With PBEsol, we obtain for Ga3AlO6 (Cm) a calculated direct band gap of 2.813 eV. In the lab, Al0.5Ga1.5O3 (alloy, monoclinic beta, C2/m) shows a band gap of 5.15 eV (film, XPS energy loss onset). With LDA, we obtain for NbMo (Cmmm) (-1.5% equibiaxial strain in (100)) a volume of 15.6 Å3/atom. With rigid-ion Morse (force field), we obtain for Ba2ZrTiO6 (Amm2) (-2% equibiaxial strain in (100)) (remark: doubtful) a volume of 13.5 Å3/atom. Calculations on a 2D slab of WZrTiS6 with PBEsol yield a DOS within ~0.2 eV of EF of 0.588 states/eV per atom. Calculations on ZrTaNbVC4 (R3m) (+2% biaxial strain in the (0001) plane) with PBEsol yield a volume of 11.1 Å3/atom. With PBEsol, we obtain for Sc5Al3N8 (R-3m) (pressurized to 12 GPa) a calculated band gap Eg of 0.20 eV. Calculations on ZrVS4 (P-3m1) with LDA (VWN) yield a net magnetic moment μ of 0.17 μB per atom. With r2SCAN, we obtain for RuAsSb (Pmn21) a lowest ω_opt(Γ) (< 0 if imaginary) of 100.1 1/cm. Calculations on CdHg5Te6 (C2) with PBEsol (remark: doubtful: it includes the strain energy of another functional's geometry) yield a formation energy from the elements of -0.12 eV per atom. Calculations on Na4H3F (Pm-3m) (uniaxial strain ε = -0.5% along [110]) with PBEsol yield a calculated band gap Eg of 3.65 eV. Calculations on Ge3Si (P3m1) (+2.4% equibiaxial strain in (0001)) with MACE-MPA-0 (machine-learned potential) (remark: without LO-TO splitting) yield a highest Γ-point phonon frequency of 317 1/cm. Calculations on Mn2Ta2O7 (Fd-3m) with SCAN (remark: not the ground state) yield a net magnetic moment μ of 0.91 μB per atom. Calculations on Ca4Ni6MoO16 (Fmm2) with r2SCAN yield a maximum spin magnetic moment on a single atom of 1.840 μB. With PET-OMAD-S (machine-learned potential), we obtain for SnSi6Ge7 (C2) (+1% equibiaxial strain in (100)) a volume of 22.3 Å3/atom. With PBEsol, we obtain for Zr4Al3 (P6/mmm) (+2.4% equibiaxial strain in (0001)) a DOS within ~0.2 eV of EF of 0.505 states/eV per atom, a strain-induced change in total energy of 16.55 meV per atom and an avg. in-plane stress (+ = tension) of 5.436 GPa. With r2SCAN, we obtain for Zn2STe (Cm) a volume of 23.8 Å3/atom. Calculations on MnNi2 (I4/mmm) with SevenNet-l3i5 (machine-learned potential) (remark: not the ground state) yield an elastic constant C44 of 148.6 GPa. With PBE, we obtain for SrPd2As2 (P4/nmm) (remark: doubtful: it includes the strain energy of another functional's geometry) a formation energy from the elements of -0.69 eV per atom. Calculations on VFe (Pm-3m) with r2SCAN (remark: doubtful) yield a DOS within ~0.2 eV of EF of 0.892 states/eV per atom, a Fermi velocity averaged over the Fermi surface of 3.688 10⁵ m/s, a spin polarisation in the vicinity of the Fermi level of 18.84 %, a Voigt–Reuss–Hill shear modulus of 96.91 GPa, an E_VRH of 226.3 GPa and an elastic constant C11 of 238.2 GPa. Experiment gives VFe (Pm-3m) a shear modulus of 65.6 GPa (ultrasonic pulse-echo). Calculations on Ti2Cl3I3 (Pm) with r²SCAN+rVV10 yield a maximum spin magnetic moment on a single atom of 0.028 μB. With r2SCAN, we obtain for NaAuC2N2 (R-3) (pressurized to 10 GPa) a volume of 13.6 Å3/atom. With PBEsol, we obtain for Cr2AlAs (P21) (+1.5% equibiaxial strain in (100)) a calculated band gap Eg of 0.00 eV. Calculations on Rb3NiV2O8 (P-3m1) with r2SCAN yield a maximum spin magnetic moment on a single atom of 1.900 μB. With r2SCAN, we obtain for Mg4PBr5 (P-62m) a lowest ω_opt(Γ) (< 0 if imaginary) of 47.08 1/cm. Calculations on a 2D slab of GeAsSe (uniaxial strain of +2% in the sheet plane, transverse to the shortest primitive vector) with PBEsol yield a valence band maximum below the vacuum level of 5.69 eV. With LDA, we obtain for In2BrI (Cm) (-2% equibiaxial strain in (001)) a unit-cell edge length a of 14.81 Å, a b of 4.455 Å, a c-axis length of 12.97 Å, a ρ of 5.960 g/cm^3, a mean nearest-neighbour distance of 3.056 Å and a shortest bond length from Br to its first coordination sphere of 2.987 Å. Calculations on Hg2TeS (P-4m2) (constrained to the Cd2TeS lattice) with PET-OMat-S (machine-learned potential) yield a lowest ω_opt(Γ) (< 0 if imaginary) of 14.34 1/cm. With PBEsol, we obtain for BaLaAg10 (Pmmm) a volume of 21.7 Å3/atom. Calculations on Ru5GeSi2 (P2/m) with MACE-MPA-0 (machine-learned potential) yield a formation energy from the elements of -0.35 eV per atom. With PBE, we obtain for AgTiAl2 (P-6m2) a formation energy from the elements of -0.22 eV per atom. With r2SCAN, we obtain for HfSi2O6 (C222) a formation energy from the elements of -3.15 eV per atom. Calculations on SrAl2TiO6 (I-42m) with PBE yield an effective mass of electrons of 1.34 m_0.